Computed values

Calculations on weberite-type La3TaO7 (Cmcm) with an estimate of Ce³⁺'s light (PBEsol ΔSCF and a learned potential's force constants, scaled to measurement) yield an estimated Ce³⁺ 5d→4f emission energy of 2.49 eV.
Calculations on BaSrMgSi2O7 (P2_1) with an estimate of Ce³⁺'s light (r2SCAN+U ΔSCF and a learned potential's force constants, scaled to measurement) yield an estimated Ce³⁺ 5d→4f emission energy of 3.67 eV.
With an estimate of Ce³⁺'s light (PBEsol ΔSCF and a learned potential's force constants, scaled to measurement), we obtain for Y2Si3O3N4 (P21) an estimated Ce³⁺ 5d→4f emission energy of 2.77 eV.
With an estimate of Ce³⁺'s light (PBEsol ΔSCF and a learned potential's force constants, scaled to measurement), we obtain for BaTe2F10 (C2/c) an estimated Ce³⁺ 5d→4f emission energy of 4.25 eV.
Calculations on SrY2O4 (Pnma) with an estimate of Ce³⁺'s light (r2SCAN+U ΔSCF and a learned potential's force constants, scaled to measurement) yield an estimated Ce³⁺ 5d→4f emission energy of 2.27 eV.
Calculations on NaGdGeO4 (Pnma) with an estimate of Ce³⁺'s light (r2SCAN+U ΔSCF and a learned potential's force constants, scaled to measurement) yield an estimated Ce³⁺ 5d→4f emission energy of 2.79 eV.
With an estimate of Ce³⁺'s light (r2SCAN+U ΔSCF and a learned potential's force constants, scaled to measurement), we obtain for LaMgAl3O7 (Cmm2) an estimated Ce³⁺ 5d→4f emission energy of 3.12 eV.
With an estimate of Ce³⁺'s light (PBEsol ΔSCF and a learned potential's force constants, scaled to measurement), we obtain for Cs3Sr2F7 (I4/mmm) an estimated Ce³⁺ 5d→4f emission energy of 3.91 eV.
Calculations on YSeBr (Pmmn) with an estimate of Ce³⁺'s light (PBEsol ΔSCF and a learned potential's force constants, scaled to measurement) yield an estimated Ce³⁺ 5d→4f emission energy of 2.83 eV.
Calculations on Cs3Sr2H7 (I4/mmm) with an estimate of Ce³⁺'s light (PBEsol ΔSCF and a learned potential's force constants, scaled to measurement) yield an estimated Ce³⁺ 5d→4f emission energy of 2.23 eV.
Calculations on BaAl2Se4 (Cccm) with an estimate of Ce³⁺'s light (r2SCAN+U ΔSCF and a learned potential's force constants, scaled to measurement) yield an estimated Ce³⁺ 5d→4f emission energy of 3.08 eV.
With an estimate of Ce³⁺'s light (PBEsol ΔSCF and a learned potential's force constants, scaled to measurement), we obtain for SrB2S4 (R-3) an estimated Ce³⁺ 5d→4f emission energy of 2.75 eV.